formula & space group & system & method & remark & result & measured \\
\hline
trigonal Zn$_2$LaSrSi$_2$ & No. 164 & - & r2SCAN & - & lattice parameter along the a axis 4.235 Å; lattice constant c 8.954 Å; ρ 4.936 g/cm3; mean NN distance 2.731 Å & - \\
Mn2C & I4/mcm & - & PBEsol & - & density of electronic states g(E) within roughly 0.4 eV on either side of the Fermi level 1.066 states/eV per atom; spin polarization ratio near the Fermi energy 0.04 %; largest single-site spin moment (m$_{max}$) 0.272 μB & - \\
tetragonal In$_2$CS & No. 115 & - & PBEsol & - & calculated min. direct gap 0.421 eV & - \\
rhombohedral Ti$_2$ZrSe$_6$ & No. 148 & +3% biaxial strain parallel to (0001) & HSE12s & - & calculated min. direct gap 0.996 eV & - \\
Na2SnGeBr6 & R3 & - & r2SCAN & doubtful: the cell's symmetry or starting geometry may have kept it from a lower structure & orientationally averaged electronic relative permittivity ε$_r$,∞ 4.799 & - \\
SnPb3SeTe3 & R3m & - & LDA & doubtful: the gap is so narrow that the bands may be inverted & electron effective mass 0.10 m_0 & - \\
tetragonal AgCa$_2$Sr & No. 99 & - & PBEsol & - & bulk modulus 22 GPa & - \\
trigonal Hf$_6$N$_2$O & No. 162 & - & AM05 & - & density of electronic states g(E) within roughly 0.2 eV on either side of the Fermi level 0.667 states/eV per atom & - \\
MgAl3 & Pm-3m & on the lattice of MgGa3 & r2SCAN & - & electron-phonon coupling parameter 0.435; electron mean free path (EMFP) at 300 K 17.15 nm & - \\
rhombohedral KCsBr$_2$ & No. 166 & pressure: 3 GPa & TASK & - & calculated band-gap energy 7.37 eV & - \\
monoclinic RuSbAs & No. 14 & - & r2SCAN & - & mean bond length between the Ru site and its 7 nearest neighbours 2.600 Å & - \\
Hf2SSeTe2 & Pm & - & rVV10 & - & heat of formation -1.11 eV per atom & - \\
rutile GeO$_2$ & - & - & MACE-MPA-0 (machine-learned potential) & - & volume 9.7 Å³ per atom & volume 9.20 Å³/atom (diffraction) \\
monoclinic ZnAg$_2$SiO$_4$ & No. 7 & [001] axis strained uniaxially by +0.5% & PBEsol & - & lowest zone-centre optic mode frequency (negative when imaginary) 40.25 cm^-1 & - \\
tetragonal AlGa$_2$InP$_4$ & No. 121 & - & SevenNet-0 (machine-learned potential) & - & volume 22.1 Å³ per atom & - \\
orthorhombic Al$_2$GaPdLa & No. 44 & - & MACE-MPA-0 (machine-learned potential) & - & heat of formation -0.73 eV per atom & - \\